Calculated properties

Cr₂FeCoAl₈ (I4/mmm, no. 139) | AM05 (remark: not the ground state) | electronic DOS in a window of about ±0.4 eV centered on the Fermi energy 0.523 states/eV per atom | spin polarization near the Fermi level -5.68 % | maximum atom-resolved spin moment 1.795 Bohr magnetons
AuCu₄ (I4/m, no. 87) | LDA | V/N 12.1 Å^3/atom
CdZn₃S₄ (Amm2, no. 38), (001) plane strained biaxially by -0.8% | PBEsol | wavenumber of the lowest-lying optical phonon at the Brillouin zone centre (negative if imaginary) 47.74 cm⁻¹ | average high-frequency dielectric constant 6.199 | static refractive index n(0) averaged over directions 2.490
IrAgCuAl (F-43m) | LDA | ΔE_f -0.24 eV per atom
palladium diantimonide (Pnnm, no. 58), ε_[010] = -1.2%, uniaxial | r²SCAN | V/N 23.8 Å^3/atom [measured: unstrained PdSb2 (Pa-3): volume = 22.51 Å³/atom (diffraction)]
MoAg8 (I4/mmm) | r²SCAN | ΔE_f 0.28 eV per atom
HfCoNiSi₃ (R3m, no. 160), P = 2 GPa | r2SCAN-L | electronic DOS in a window of about ±0.2 eV centered on the Fermi energy 0.330 states/eV per atom
molybdenum trisulfide (Imma, no. 74) | LDA (remark: doubtful: it includes the strain energy of another functional's geometry) | ΔE_f -0.49 eV per atom [measured: MoS3 (phase not stated): formation enthalpy = -257.2 kJ/mol (298 K)]